compound & symmetry & case & theory & result & experiment \\
\hline
HfTa$_2$Zr$_3$N$_6$ & P-6m2, No. 187 & - & PBEsol & lowest Γ-point phonon frequency excluding acoustic modes (imaginary reported as negative) 64.27 1/cm; phonon-induced electrical resistivity parallel to the basal plane at room temperature 62.74 uOhm cm; total EPC strength λ 0.482; mean free path of electrons at room temperature 4.550 nm & - \\
Sc$_4$HfTiIr$_6$ & C2/m, No. 12 & +0.5% equibiaxial strain in (100) & r2SCAN & lowest Γ-point phonon frequency excluding acoustic modes (imaginary reported as negative) 57.62 1/cm & - \\
monoclinic Cu$_2$SiS$_3$ & Cc, No. 9 & +3.6% [001] uniaxial strain, lateral dimensions fixed & PBE0 & calculated band gap 2.89 eV & unstrained Cu2SiS3 (Cc): band gap = 2.56 eV (powder) \\
MgZn$_3$S$_4$ & P-4m2, No. 115 & at the lattice parameters of CdZn$_3$S$_4$ & r2SCAN & lowest Γ-point phonon frequency excluding acoustic modes (imaginary reported as negative) 73.99 1/cm; orientationally averaged electronic relative permittivity ε$_r$,∞ 4.953; long-wavelength index of refraction (isotropic average) 2.225; birefringence n$_∥$ − n$_⊥$ relative to the optic axis -0.021 & - \\
KSbO$_2$ & C2/c, No. 15 & - & r2SCAN & Debye temperature from elastic constants 261.3 K & - \\
Ba4MgS5 & R-3m & - & HSE06 & elastic stiffness coefficient c$_{13}$ 34.50 GPa; elastic stiffness coefficient c$_{33}$ 80.82 GPa; elastic stiffness coefficient c$_{44}$ 32.09 GPa; Voigt-Reuss-Hill Poisson ratio ν$_{VRH}$ 0.319; longitudinal wave speed c$_L$ in a polycrystal 4.240 km/s; polycrystalline transverse sound velocity 2.185 km/s & - \\
ScTaB$_4$ & P6/mmm, No. 191 & at the lattice parameters of ScVB$_4$ & r2SCAN & mean distance to the closest neighbouring atom 1.969 Å; average distance from the Ta site to its 12 nearest neighbors 2.391 Å & - \\
InVO$_2$ & R-3m, No. 166 & +3% [0001]/[1-100] shear strain & r2SCAN & electronic density of states near the Fermi level (within about 0.2 eV) 0.522 states/eV per atom; average band velocity magnitude at E$_F$ 1.939 10⁵ m/s; degree of spin polarisation around E$_F$ 78.03 %; highest spin magnetic moment among all atomic sites 1.549 Bohr magnetons; energy difference ΔE with respect to the unstrained lattice 1.215 meV per atom; shear stress 0.974 GPa & - \\